Computed values

GFN1-xTB (tight binding) gives ordered Ge0.75Si0.25 (P3m1) (+1.2% biaxial strain parallel to (0001)) (remark: without LO-TO splitting) a top zone-centre optical mode of 311 cm^-1.
rigid-ion Morse (force field) predicts that BaSrTi2O6 (Fm-3m) (+0.5% biaxial strain in the (001) plane) has an energy difference ΔE with respect to the unstrained lattice of 0.439 meV atom⁻¹ and a mean in-plane stress σ_∥ (positive = tensile) of 1.121 GPa.
PW91 predicts that MoNb5CN5 (P3m1) (at 8 GPa) has a N(E) within ~0.4 eV of E_F of 0.489 states/eV per atom.
PBE+D3(BJ) gives 2H-WSe2 (P63/mmc) (under biaxial strain of +4.5% in the (0001) plane, other dimensions fixed) (remark: without LO-TO splitting) a top zone-centre optical mode of 290 cm^-1. When unstrained WSe2 (P63/mmc) is measured, the highest zone-centre phonon is 310 cm⁻¹ (resonant Raman scattering).
GFN1-xTB (tight binding) gives chlorargyrite (AgCl) (at 1 GPa) (remark: doubtful) a hole eff. mass (directional harmonic avg.) of 0.924 m_0.
GGA-PBEsol gives Li2SbNbO6 (R-3) (uniaxial [11-20] strain of -1%) (remark: doubtful) a hole eff. mass (directional harmonic avg.) of 2.007 m_0.
HSE06@PBE gives HfIn2ZnO6 (R-3) a theoretical band gap of 3.72 eV.
r2SCAN meta-GGA predicts that Li4NH (I41/a) has an electron effective mass m* of 0.51 m_0.
GGA-PBE predicts that ordered GaAs0.5Sb0.5 (P3m1) (under biaxial strain of +3% in the (0001) plane, other dimensions fixed) has a mean nearest-neighbour (NN) spacing of 2.590 Å, a shortest Ga nearest-neighbour distance of 2.525 Å and a longest Ga–X distance (X = first-shell neighbor) of 2.724 Å.
PBE+D3(BJ) gives MgSiN2 (R-3m) (remark: doubtful: it includes the strain energy of another functional's geometry) an energy relative to the Pna21 phase of 198.7 meV atom⁻¹.
rev-vdW-DF2 predicts that ordered Hf0.5Ti0.5S2 (P-3m1) (-2% biaxial strain parallel to (0001)) has a volume per atom of 19.8 Å³/atom.
GGA-PBEsol predicts that InTi3N (Pm-3m) (uniaxial [110] strain of +1.5%) has a volume per atom of 14.3 Å³/atom.
PET-OMat-S (machine-learned potential) gives a sheet of BiSBr (-0.75% biaxial strain in its plane) (remark: without LO-TO splitting) a top zone-centre optical mode of 242 cm^-1.
PET-OMat-S (machine-learned potential) gives Ge6SnSe7 (I4/mmm) a volume per atom of 24.1 Å³/atom.
r2SCAN+rVV10 gives ordered Hf0.5Zr0.5O2 (P-3m1) (+4.5% shear, axes [1-100] and [11-20]) a theoretical band gap of 4.54 eV.
SCAN predicts that Si3CSn2 (P3m1) (under biaxial strain of +4.5% in the (0001) plane, other dimensions fixed) (remark: doubtful: the average over energy may be far from the value at the Fermi level itself, and can even change the other way) has a N(E) within ~0.2 eV of E_F of 0.081 states/eV per atom.
MACE-MPA-0 (machine-learned potential) predicts that Co7ZrSi8 (Pmmm) (remark: doubtful: it relaxed to a cell whose proportions differ from the given one's by over 8%) has a ΔE_f of -0.37 eV/atom.
GW (G0W0 from PBE) gives ZrCaO3 (Pm-3m) (fixed CaTiO3 cell) a theoretical band gap of 5.36 eV.
r2SCAN meta-GGA gives Cd5SSe3Te (Imm2) a volume per atom of 29.3 Å³/atom.
GGA-PBEsol predicts that CoSi (P213) (fixed RhSi cell) has a G_H of 55.37 GPa, an aggregate Young's modulus Y (VRH) of 102.9 GPa, a stiffness matrix element C11 of 77.20 GPa, a stiffness matrix element C12 of 6.44 GPa, a stiffness matrix element C44 of 74.77 GPa and a ν (Hill average) of -0.071. Experimentally, unstrained CoSi (P213) has a C11 of 345.3 GPa (single crystal, 300 K), a C12 of 131.3 GPa (single crystal, 300 K) and a C44 of 115.9 GPa (single crystal, 300 K).
PBE+D3(BJ) gives GaInSeTe (R3m) (-3% biaxial strain parallel to (0001)) (remark: without LO-TO splitting) a top zone-centre optical mode of 260 cm^-1.
r2SCAN+D3(BJ) predicts that ordered Mo0.75W0.25S2 (Imm2) (under biaxial strain of +2% in the (010) plane, other dimensions fixed) has a mean nearest-neighbour (NN) spacing of 2.415 Å, a shortest S nearest-neighbour distance of 2.410 Å and a longest S–X distance (X = first-shell neighbor) of 2.426 Å.
GGA-PBEsol gives PbGe3 (P63mc) a ΔE_f of 0.22 eV/atom.
GGA-PBEsol gives orthorhombic ScLaO3 (Pnma) (uniaxial [100] strain of +1.5%) a longest O–X distance (X = first-shell neighbor) of 2.505 Å and a mean transverse normal strain of -0.435 %.
PBE+D3(BJ) predicts that ordered Ga0.2Al0.8P (Imm2) has a theoretical direct band gap of 1.632 eV.
r2SCAN meta-GGA predicts that PtW (Pmma) (under biaxial strain of -3% in the (100) plane, other dimensions fixed) has a mean nearest-neighbour (NN) spacing of 2.659 Å, a shortest Pt nearest-neighbour distance of 2.659 Å and a longest Pt–X distance (X = first-shell neighbor) of 2.762 Å.
PBE+D3(BJ) predicts that ordered Sc2Se1.5Te1.5 (Cm) has a theoretical band gap of 0.00 eV.
Stillinger-Weber (force field) predicts that ordered ZnS0.6Se0.4 (I-4m2) has a stiffness matrix element C44 of 29.81 GPa, a ν (Hill average) of 0.342, a polycrystalline P-wave velocity of 5.032 km/s, a shear sound speed (polycrystalline) of 2.466 km/s and a Debye temperature from elastic constants of 298.7 K.
GGA-PBE predicts that a freestanding sheet of W3S5Se (remark: doubtful) has an E_vac − E_CBM of 3.44 eV.
rev-vdW-DF2 predicts that TaHf2Se6 (P-3m1) has a ΔE_f of -1.14 eV/atom.
GGA-PBEsol gives MoNi (R-3m) a ΔE_f of 0.20 eV/atom.
GGA-PBEsol predicts that Zn3CdMg2Se6 (P3m1) (+0.5% biaxial strain parallel to (11-20)) has a volume per atom of 24.6 Å³/atom.